## hcp Co, pressurized to 20 GPa
MEAM (force field) results
atomic volume: 10.2 A^3/atom
observed: Co (P63/mmc) at ambient pressure: volume 11.08 Å³/atom (diffraction)

## hexagonal YFe2 (P6_3/mmc, no. 194), (0001) plane strained biaxially by +1.5%
SevenNet-l3i5 (machine-learned potential) results
atomic volume: 16.5 A^3/atom

## tetragonal Fe6CoPdNi2 (P4mm, no. 99), uniaxial [100] strain of +3%
PET-OMat-S (machine-learned potential) results
atomic volume: 12.0 A^3/atom

## tetragonal GeInSbS4 (I-4m2, no. 119)
GGA-PBE results
atomic volume: 22.7 A^3/atom

## ThPd4Al8 (I4/mmm)
r2SCAN meta-GGA results
atomic volume: 16.4 A^3/atom

## tetragonal SiC3 (P-4m2, no. 115)
GGA-PBEsol results
atomic volume: 8.0 A^3/atom

## InGa3AlAs5 (Imm2)
GGA-PBE results
atomic volume: 24.8 A^3/atom

## tetragonal RuPt2Ni (P4/mmm, no. 123), uniaxial [110] strain of -2.4%
GGA-PBE results
atomic volume: 13.9 A^3/atom

## In2Ga2PSbAs2 (C2), at 6 GPa
PBE+D3 results
atomic volume: 24.6 A^3/atom

## tetragonal Cd5Se2Te3 (I-4m2, no. 119), pressurized to 4 GPa
GGA-PBE results
atomic volume: 30.8 A^3/atom

## rhombohedral MgZnHf2O6 (R3, no. 146)
MACE-MPA-0+D3(BJ) (machine-learned potential) results
atomic volume: 11.6 A^3/atom

## α-MoSi2, pressurized to 6 GPa
PET-OMAD-S (machine-learned potential) results
atomic volume: 12.9 A^3/atom
observed: MoSi2 (I4/mmm) at ambient pressure: volume 13.42 Å³/atom (diffraction)

## LiInO2 (R-3m), +1.5% uniaxial strain along [0001]
GGA-PBEsol results
atomic volume: 11.0 A^3/atom

## NaCl
GGA-PBE results
atomic volume: 23.2 A^3/atom
observed: volume 22.43 Å³/atom (298 K, diffraction)

## hessite (Ag2Te), (010) plane strained biaxially by -0.8%
r2SCAN meta-GGA results
atomic volume: 22.9 A^3/atom
observed: unstrained Ag2Te (P21/c): volume 22.61 Å³/atom (diffraction)

## InS (Fm-3m)
revPBE+D3(BJ) results
atomic volume: 21.8 A^3/atom
observed: InS (Pnnm): volume 23.29 Å³/atom (diffraction)

## rhombohedral HfZrCSe (R3m, no. 160)
SevenNet-0 (machine-learned potential) results
atomic volume: 16.4 A^3/atom

## tetragonal Cs2LiInCl4 (P4mm, no. 99)
GGA-PBEsol results
atomic volume: 34.1 A^3/atom

## LiSbO2 (P3m1)
PBE+D3(BJ) results
atomic volume: 14.8 A^3/atom

## orthorhombic NiCu3 (Cmmm, no. 65)
GGA-PBEsol results
atomic volume: 11.0 A^3/atom

## monoclinic In2GaPAs2 (Cm, no. 8), (001) plane strained biaxially by -2%
DFT-LDA results
atomic volume: 24.2 A^3/atom

## trigonal Ge2ScGaS5 (P3m1, no. 156), pressurized to 6 GPa
rev-vdW-DF2 results
atomic volume: 18.2 A^3/atom

## marcasite-type RuSb2 (Pnnm), -0.75% biaxial strain in the (100) plane
PET-OMat-S (machine-learned potential) results
atomic volume: 21.6 A^3/atom
observed: unstrained RuSb2 (Pnnm): volume 21.05 Å³/atom (diffraction)

## AlSb (I-4m2)
r2SCAN meta-GGA results
atomic volume: 23.3 A^3/atom
observed: AlSb (F-43m): volume 28.86 Å³/atom (diffraction)

## Cr3Si-type Nb3Al
GGA-PBEsol results
atomic volume: 17.0 A^3/atom

## hexagonal CaGe2 (P6/mmm, no. 191)
GGA-PBEsol results
atomic volume: 22.8 A^3/atom

## siderite (FeCO3) (R-3c, no. 167), (11-20) plane strained biaxially by +1%
GGA-PBEsol results
atomic volume: 9.5 A^3/atom
observed: unstrained FeCO3 (R-3c): volume 9.75 Å³/atom (diffraction)

## cubic Rb3CsCl3I (Pm-3m, no. 221)
SevenNet-l3i5 (machine-learned potential) results
atomic volume: 43.6 A^3/atom

## hexagonal SnMoS4 (P-6m2, no. 187)
DFT-LDA results
atomic volume: 18.9 A^3/atom

## monoclinic TiSiO4 (P2, no. 3), uniaxial [010] strain of -1.2%
r2SCAN meta-GGA results
atomic volume: 16.1 A^3/atom

## HfGeO4 (I41/a), at 20 GPa
SevenNet-l3i5 (machine-learned potential) results
atomic volume: 9.8 A^3/atom
observed: HfGeO4 (I41/a) at ambient pressure: volume 10.34 Å³/atom (diffraction)

## cubic CuNi2O4 (Fd-3m, no. 227)
GGA-PBEsol results
atomic volume: 9.4 A^3/atom